First-principles data

| Compound | Symmetry | Case | lab value | Method | Remark | Result |
|---|---|---|---|---|---|---|
| beta-antimony(III,V) oxide | C2/c, no. 15 | - | SbO2 (Pna21): band gap = 3.26 eV (powder, UV-vis absorption at room temperature) | GAM | - | theoretical direct gap Eg,dir 2.207 eV |
| SnSi | Cm | - | - | SevenNet-0 (machine-learned potential) | doubtful: it relaxed to a cell whose proportions differ from the given one's by over 8% | E_form 0.13 eV/atom |
| CrVO4-type indium(III) phosphate | Cmcm, no. 63 | - | band gap = 3.8 eV | hybrid DFT (HSE06) | - | theoretical widest gap in the density of states around EF 4.480 eV; theoretical occupied-unoccupied gap 4.480 eV |
| La6Rh2CoPt | R3 | Ag substituting for Rh (next to 1 Co and 6 La), 1 in 8 | - | hybrid DFT (HSE06) | - | substitution energy 1.90 eV |
| Ca2Ru2O7 | I41/amd | Zn substituting for Ru, 1 in 8 | - | DFT (PBEsol) | - | substitution energy 1.61 eV |
| Sr3Ru4Sn4 | I-43m | Pb substituting for Sn, 25% Pb | - | MS-PBEl | - | average DOS within approximately ±0.4 eV of the Fermi level 0.688 states/eV per atom |
| tetragonal AuCu3Pd2 | P4/mmm, no. 123 | (110) slab, 4.3 Å thick film | - | hybrid DFT (HSE06) | - | theoretical Eg 0.00 eV |
| tetragonal Ba4LaO5 | I4, no. 79 | - | - | DFT (r2SCAN) | - | lattice constant a 8.621 Å; unit-cell parameter c 5.459 Å; crystallographic density Dx 6.288 g/cc; average nearest-neighbour interatomic distance 2.576 Å; smallest interatomic separation 2.473 Å |
| tetragonal Ag2In3 | P4/mbm, no. 127 | (100) slab, 7.5 Å thick film | - | mBEEF | doubtful: it includes the strain energy of another functional's geometry | surface energy σ 0.37 J/m2 |
| monoclinic Ca2O5W | C2, no. 5 | (001) slab, 21.5 Å thick film | - | BLYP | - | theoretical direct gap Eg,dir 3.656 eV |
| rhombohedral ordered In0.5Al0.5As0.5Sb0.5 | R3m, no. 160 | - | - | hybrid DFT (HSE06) | - | theoretical direct gap Eg,dir 0.343 eV |
| tetragonal Rb2AgBiCl6 (rubidium silver bismuth chloride) | I4/m, no. 87 | (100) slab, 14.6 Å thick film | - | DFT (r2SCAN) | - | surface energy σ 0.22 J/m2 |
| orthorhombic ordered Al0.8In0.2P0.4Sb0.6 | Imm2, no. 44 | - | - | DFT (r2SCAN) | - | E_form -0.36 eV/atom |
| monoclinic Br2ClHK4 | P2/m, no. 10 | neutral copper interstitial, periodic cell with 32 atoms | - | MS0 | - | total spin magnetic moment of the cell 1 μB; maximum local spin moment 0.257 μB |
| monoclinic O4TaV | C2/m, no. 12 | neutral tantalum-site vacancy, periodic cell with 36 atoms | - | DFT (PBEsol) | doubtful: it relaxed to a cell whose proportions differ from the given one's by over 8% | theoretical widest gap in the density of states around EF 1.970 eV; theoretical occupied-unoccupied gap 0.000 eV |
| tetragonal Mg2Pd | I4/mcm, no. 140 | - | - | DFT (PBEsol) | - | E_form -0.52 eV/atom |